First-principles data

Formula  Space group  Functional  Volume per atom [Å^3/atom]  observed
monoclinic Ga2S3  Cc  r2SCANh  22  volume 21.34 Å³/atom (294 K, diffraction)